DFT results

Compound; Space group; System; Functional; Remark; Highest-frequency Γ mode without LO–TO splitting [1/cm]; experiment
Li4NCl; R-3m; -1% biaxial strain in the (0001) plane; PBEsol; without LO-TO splitting; 614; -
LuPb; Cmcm; -; HISS; without LO-TO splitting; 129; -
Ge5SSe2Te2; #160; -; MACE-MPA-0 (machine-learned potential); without LO-TO splitting; 198; -
TaV5; #164; -; PET-MAD-S 1.6 (machine-learned potential); without LO-TO splitting; 252; -
NaInS2; #156; -; PBEsol; without LO-TO splitting; 300; NaInS2 (rhombohedral layered, R-3m): highest zone-centre phonon 293 cm⁻¹ (film, 300 K, Raman)
BiCuO4; #65; +0.5% biaxial strain in the (001) plane; PBEsol; without LO-TO splitting; 579; -
CGeSi4; #156; -; GFN1-xTB (tight binding); without LO-TO splitting; 692; -
B4NP2As; #6; -; PBEsol; without LO-TO splitting; 895; -
Al2B4N3P3; #21; +1.5% uniaxial strain along [100]; r2SCAN; without LO-TO splitting; 895; -
SrCaIr4Ge4; Cmmm; +0.5% biaxial strain in the (001) plane; PBEsol; without LO-TO splitting; 265; -
SnPt2Se6; #164; +0.5% biaxial strain in the (0001) plane; rVV10; without LO-TO splitting; 224; -
CdGa4P4Se; R3m; -; r2SCAN; without LO-TO splitting; 375; -
CaS2; #140; -; PET-OMat-S (machine-learned potential); without LO-TO splitting; 472; -
InCuAsO4; #82; on the lattice of AgCuAsO4; PBEsol; without LO-TO splitting; 728; -
K2NiF4-type Rb2MgF4; #139; +3% uniaxial strain along [100]; r2SCAN; without LO-TO splitting; 442; -
γ-CuI; -; -; r2SCAN; without LO-TO splitting; 130; highest zone-centre phonon 133 cm⁻¹ (single crystal, 80 K, Raman)
Ta2Pd; #139; -; HSE12s; without LO-TO splitting; 176; -
Cu3Ti-type Cu3Sn; -; -3.6% biaxial strain in the (010) plane; PBEsol; without LO-TO splitting; 252; -
Mg2Pb3S3Se2; #166; -2% biaxial strain in the (10-10) plane; r2SCAN; without LO-TO splitting; 309; -
4H-SnS2; P63mc; +5.4% shear strain between [0001] and [1-100]; rVV10; without LO-TO splitting; 330; unstrained SnS2 (P-3m1): highest zone-centre phonon 339 cm⁻¹ (single crystal, room-temperature far-infrared reflectivity)
InGa2BP4; #160; -; MACE-MPA-0 (machine-learned potential); without LO-TO splitting; 591; -
BSeCl; #38; -1% uniaxial strain along [010]; HSE06+D3; without LO-TO splitting; 1013; -
MgZrIrAl; #216; -; PET-MAD-S 1.6 (machine-learned potential); without LO-TO splitting; 330; -
Heusler GdPd2In; -; -; PBEsol; without LO-TO splitting; 139; -